We ran PBE on Si4Ti2VW in #25 ((001) plane strained biaxially by -2.25%) and found that its atomic volume is 14 Å³ per atom.
When CNNbTa in #156 ((0001) plane strained biaxially by -1.2%) is calculated with PBEsol, the atomic volume is 10 Å³ per atom.
We ran PET-OMAD-S (machine-learned potential) on K2NbO6Ta in #25 and found that its atomic volume is 13 Å³ per atom.
When Ag2Ge2NiO6 in #43 is calculated with PBE+U, the atomic volume is 15 Å³ per atom.
When C2Ge2PbZr3 in #35 is calculated with PBE, the atomic volume is 23 Å³ per atom.
We ran PBEsol on zinc-blende Si0.5Ge0.5 (4 GPa) and found that its atomic volume is 21 Å³ per atom.
When Hg5Se4Te in I-4m2 is calculated with PBE, the atomic volume is 32 Å³ per atom.
We ran GFN1-xTB (tight binding) on InGaAlP3 in Cm (-1.5% uniaxial strain along [010]) and found that its atomic volume is 23 Å³ per atom.
When CaO9Pb2Zr3 in #38 is calculated with PBE, the atomic volume is 15 Å³ per atom.
We ran PBEsol on zinc-blende iron mononitride in #216 (6 GPa) (remark: doubtful) and found that its atomic volume is 9 Å³ per atom. As measured, FeN (F-43m) at ambient pressure has a volume of 9.99 Å³/atom (diffraction).
When C7Ge5 in #156 is calculated with rVV10, the atomic volume is 12 Å³ per atom.
We ran PET-MAD-S 1.6 (machine-learned potential) on layered α-lithium aluminate ((11-20) plane strained biaxially by +0.5%) and found that its atomic volume is 8 Å³ per atom. In experiments on unstrained LiAlO2 (P41212), the volume is 10.43 Å³/atom (345 K, diffraction).
We ran LDA on Mg2Na4S3Se in #42 (uniaxially strained by +1.5% along [010]) and found that its atomic volume is 25 Å³ per atom.
When platinum silicide (PtSi) in #221 is calculated with SevenNet-0 (machine-learned potential), the atomic volume is 15 Å³ per atom. In the lab, PtSi (Pnma) shows a volume of 14.95 Å³/atom (diffraction).
When Al2NbO8Ta in #8 (uniaxially strained by -3% along [010]) is calculated with SevenNet-l3i5 (machine-learned potential), the atomic volume is 12 Å³ per atom.
When BaSrBi in Imm2 is calculated with PET-MAD-S 1.6 (machine-learned potential), the atomic volume is 42 Å³ per atom.